Computed values

LuNi in Pnma; vdW-DF3-opt2; formation energy: -0.5 eV/atom; vs expt.: formation enthalpy = -95 kJ/mol (give or take 0.023, by high-temperature direct synthesis calorimetry)
monoclinic WO₃ in P2₁/c; hybrid DFT (HSE06); formation energy: -2.1 eV/atom; vs expt.: formation enthalpy = -201.45 kcal/mol (298 K, yellow form)
inverse spinel CoGa₂O₄ in Imma; DFT (PBEsol); formation energy: -1.6 eV/atom
InPS₄ in I4̄; DFT (PBE); formation energy: -0.4 eV/atom
orthorhombic CaZrO₃; LAK; formation energy: -3.6 eV/atom; vs expt.: formation enthalpy = -1776 kJ/mol, or -3.682 eV/atom (powder, 298.15 K, hydrofluoric acid solution calorimetry)
Sm₂Ti₂O₅S₂ in I4/mmm; DFT (PBEsol); formation energy: -3.0 eV/atom
EuGa2Se4 in Fddd; r²SCAN+D4; formation energy: -1.2 eV/atom
NaBrO₃ in P2₁3; optB86b-vdW; formation energy: -0.7 eV/atom; vs expt.: formation enthalpy = -334.1 kJ/mol, or -0.6925 eV/atom (298.15 K, National Bureau of Standards evaluation of thermochemical measurements)
1T-PtS2 in P-3m1; MACE-MPA-0 (a learned potential that was trained on PBE), at its own relaxed structure and not DFT's; formation energy: -0.3 eV/atom; vs expt.: formation enthalpy = -26 kcal/mol (298 K)
demicheleite-(Br) (BiSBr); HSE06, corrected for spin-orbit coupling; formation energy: -0.5 eV/atom; vs expt.: formation enthalpy = -0.5811 eV/atom (powder, 298 K, decomposition pressure measurements)
B1 AgBr; r²SCAN-L; formation energy: -0.4 eV/atom; vs expt.: formation enthalpy = -99.5 kJ/mol (cubic, 293 K)
CuCrO₂ in R3̄m; DFT (r2SCAN); formation energy: -1.8 eV/atom; vs expt.: formation enthalpy = -670.8 kJ/mol, or -1.738 eV/atom (delafossite 3R, powder, 298 K, third-law analysis of literature emf data with measured heat capacity)
chalcopyrite-type ZnGeP₂; DFT (LDA); formation energy: -0.2 eV/atom; vs expt.: formation enthalpy = -96.7 kJ/mol
L12 LaPd₃; BEEF-vdW; formation energy: -0.8 eV/atom
tetragonal BiOBr; rev-vdW-DF2; formation energy: -1.2 eV/atom; vs expt.: formation enthalpy = -297 kJ/mol
CdCl2-type MnCl₂; vdW-DF2; formation energy: -1.4 eV/atom; vs expt.: formation enthalpy = -481 kJ/mol (trigonal, 298 K)
calcite CaCO3 in R-3c; B3LYP; formation energy: -2.4 eV/atom; vs expt.: formation enthalpy = -1206.9 kJ/mol (298 K)
Sr₂Si₅N₈ in Pmn2₁; vdW-DF-cx; formation energy: -1.3 eV/atom
MnP-type PdGe; HSEsol; formation energy: -0.6 eV/atom
Cs₂Ag₂TiS₄ in P4₂/mcm; rev-vdW-DF2; formation energy: -1.1 eV/atom
CaSnSiO₅ in C2/c; revPBE+D3; formation energy: -2.5 eV/atom
RuSe2 in Pa-3; r²SCANh; formation energy: -0.6 eV/atom; vs expt.: formation enthalpy = -38.6 kcal/mol (298 K)
C40 CrSi₂ in P6₂22; optB86b-vdW; formation energy: -0.3 eV/atom; vs expt.: formation enthalpy = -23.1 kcal/mol (298 K)
NaAl11O17 in P63/mmc; MS2; formation energy: -3.1 eV/atom
CsDyZnTe3 in Cmcm; hybrid DFT (HSE06); formation energy: -1.3 eV/atom
Na3AlF6 in P21/c; revPBE; formation energy: -3.0 eV/atom; vs expt.: formation enthalpy = -3297 kJ/mol (cryolite, monoclinic, 298 K)
CuNb₃O₈ in P2₁/c; vdW-DF-cx; formation energy: -2.4 eV/atom
H₃PO₄ in P2₁/c; B3LYP; formation energy: -1.6 eV/atom; vs expt.: formation enthalpy = -1280 kJ/mol (298 K, thermochemical tables)
Cs₂ZnSn₃Se₈ in P2₁2₁2₁; DFT (PBE) (remark: it relaxed far from the starting structure); formation energy: -0.7 eV/atom
fluorite CdF₂ in Fm3̄m; DFT (PBEsol); formation energy: -2.2 eV/atom; vs expt.: formation enthalpy = -689.7 kJ/mol (fluorite (C1), 298 K)
RbCuZrSe₃ in Cmcm; optB86b-vdW; formation energy: -1.2 eV/atom
PbCu₂O₂ in C2/c; HSE06+D3; formation energy: -0.7 eV/atom